Ge3Ta5 (I4/mcm) by HSEsol => energy of formation -0.5 eV/atom
L21 AlHfNi2 by r2SCAN+rVV10, corrected for spin-orbit coupling => energy of formation -0.6 eV/atom; vs experimental value: formation enthalpy -232.8 kJ/mol (high-temperature direct synthesis calorimetry)
inverse spinel nickel ferrite (Imma) by r2SCAN+U => energy of formation -1.6 eV/atom; vs experimental value: NiFe2O4 (cubic, Fd-3m): formation enthalpy -1077 kJ/mol
Rh2Si (Pnma) by HSE06+D3 => energy of formation -1.0 eV/atom
antifluorite potassium selenide by LAK => energy of formation -1.3 eV/atom; vs experimental value: formation enthalpy -373 kJ/mol (CaF2 structure (C1), 298 K)
γ-bismuth tungstate by PBE => energy of formation -1.7 eV/atom; vs experimental value: formation enthalpy -1441 kJ/mol (oxide-melt solution calorimetry)
lanthanum copper oxysulfide (P4/nmm) by SCAN => energy of formation -2.3 eV/atom
Mn2Ta (P63/mmc) by HSE06 => energy of formation 0.2 eV/atom; vs experimental value: formation enthalpy -43 kJ/mol (give or take 0.026, by direct synthesis calorimetry)
antifluorite sodium selenide by LDA => energy of formation -1.1 eV/atom; vs experimental value: formation enthalpy -341.4 kJ/mol (298 K)
vacancy-ordered double perovskite rubidium hexabromostannate by r2SCAN+rVV10, corrected for spin-orbit coupling => energy of formation -1.4 eV/atom
cubic trivanadium silicide by BEEF-vdW, with its ensemble's spread => energy of formation -0.5 eV/atom; vs experimental value: formation enthalpy -36.9 kcal/mol (298 K)
full-Heusler MnRh2Sn by HSE06, corrected for spin-orbit coupling => energy of formation -0.8 eV/atom
low-temperature argyrodite Ag8Se6Sn by PBEsol (remark: it relaxed far from the starting structure) => energy of formation -0.1 eV/atom; vs experimental value: formation enthalpy -0.2214 eV/atom (298 K, EMF)
orthorhombic perovskite samarium orthoferrite by r2SCAN => energy of formation -2.8 eV/atom; vs experimental value: formation enthalpy -1355 kJ/mol (298.15 K, solid-state electrochemical cells and DSC)
γ(H)-Bi2MoO6 by LDA => energy of formation -1.9 eV/atom
sodium trihydrogen selenite (P21/c) by PBE+D3 => energy of formation -1.1 eV/atom; vs experimental value: formation enthalpy -1316.6 kJ/mol (single crystal, 298.15 K, solution/reaction calorimetry)
löllingite-type ruthenium diarsenide by rVV10 => energy of formation -0.3 eV/atom
CdCeCsSe3 (Cmcm) by r2SCAN0 => energy of formation -1.8 eV/atom
Heusler MnNi2Sn by r2SCAN+D4 => energy of formation -0.3 eV/atom; vs experimental value: formation enthalpy -118.8 kJ/mol (298 K, direct reaction calorimetry)
KBH4 (P42/nmc) by HSEsol => energy of formation -0.4 eV/atom; vs experimental value: KBH4 (Fm-3m): formation enthalpy -227.4 kJ/mol (298 K)
PbHfO3 (Pbam) by BEEF-vdW => energy of formation -2.6 eV/atom
OsSb2 (Pnnm) by r2SCAN => energy of formation -0.1 eV/atom; vs experimental value: formation enthalpy -22.2 kJ/mol, or -0.0767 eV/atom (powder, high-temperature direct synthesis calorimetry)
Ag2KS4Sb (I-42m) by rVV10 => energy of formation -0.4 eV/atom
YB6 (Pm-3m) by rVV10 => energy of formation -0.4 eV/atom
CeRh3 (Pm-3m) by r2SCANh => energy of formation -0.7 eV/atom
alpha-cadmium arsenide (I41/acd) by LAK => energy of formation -0.2 eV/atom; vs experimental value: formation enthalpy -10 kcal/mol (298 K)
calcium magnesium silicide (Pnma) by r2SCAN => energy of formation -0.5 eV/atom
cotunnite-type strontium hydride by r2SCAN+rVV10 => energy of formation -0.7 eV/atom; vs experimental value: formation enthalpy -177 kJ/mol (α, PbCl2 type, 298 K)
copper nitride (Pm-3m) by r2SCAN0 => energy of formation 0.1 eV/atom; vs experimental value: formation enthalpy 17.78 kcal/mol, or 0.1928 eV/atom (298 K)
GaS8V4 (F-43m) by PBEsol => energy of formation -1.0 eV/atom
pyrope (Al2Mg3O12Si3) by revPBE => energy of formation -2.7 eV/atom; vs experimental value: formation enthalpy -1484.9 kcal/mol, or -3.2195 eV/atom (298 K)
AuCl3 (P21/c) by PBEsol => energy of formation -0.3 eV/atom; vs experimental value: formation enthalpy -118 kJ/mol (298 K)